{"formula": "AuBiTeSe", "sg": "R3m, No. 160", "xc": "LAK", "remark": "doubtful: it includes the strain energy of another functional's geometry", "energy of formation [eV/atom]": -0.01}
{"formula": "BiInSb2Te6", "sg": "R3m, No. 160", "case": "at 0.5 gigapascals", "xc": "LDA", "density of states at the Fermi level [states/eV per atom]": 0.030}
{"formula": "BaAgNi2F7", "sg": "Imma", "xc": "r²SCAN", "net moment [μB/atom]": 0.00}
{"formula": "LiFeNbO4", "sg": "Imma, No. 74", "xc": "r²SCAN", "net moment [μB/atom]": 0.57}
{"formula": "Ga5AlP6", "sg": "Pm, No. 6", "case": "+1.5% equibiaxial strain in (001)", "xc": "PET-OMat-S (machine-learned potential)", "energy relative to the unstrained cell [meV/atom]": 5.062, "mean in-plane stress, positive in tension [GPa]": 2.530}
{"formula": "PbSnO3", "sg": "Pm-3m, No. 221", "case": "lattice fixed to that of PbTiO3", "xc": "GGA-PBEsol", "mean electron mass [m_e]": 0.31}
{"formula": "monoclinic HfO2", "sg": "P21/c", "case": "+2.4% biaxial strain in the (001) plane", "xc": "GGA-PBEsol", "longest distance from O to its first shell of neighbours [Å]": 2.264, "strain normal to the (001) plane [%]": -2.010}
{"formula": "Bi2Sb2SeTe5", "sg": "Cm", "xc": "PET-MAD-S 1.6+D3(BJ) (machine-learned potential)", "lowest optical phonon at the zone centre (negative if imaginary) [cm⁻¹]": 36.55}
{"formula": "HfSSe", "case": "sheet", "xc": "vdW-DF-C09", "remark": "doubtful", "ionization energy [eV]": 5.69}
{"formula": "Mg3Zn5S4Se4", "sg": "Pm, No. 6", "case": "ε_[010] = -1.5%, uniaxial", "xc": "GGA-PBEsol", "lattice constant a [Å]": 9.491, "lattice constant b [Å]": 3.894, "lattice constant c [Å]": 9.502, "density [g/cm³]": 3.997, "mean distance to the nearest neighbour [Å]": 2.382, "shortest distance from Se to its first shell of neighbours [Å]": 2.422}
{"formula": "fluorite-type PtAl2", "sg": "Fm-3m", "xc": "GGA-PBE", "volume [Å³/atom]": 17.6, "experiment": "volume 17.20 Å³/atom (diffraction)"}
{"formula": "HfZrW2Re2", "sg": "Imm2, No. 44", "xc": "SevenNet-0 (machine-learned potential)", "bulk modulus [GPa]": 223}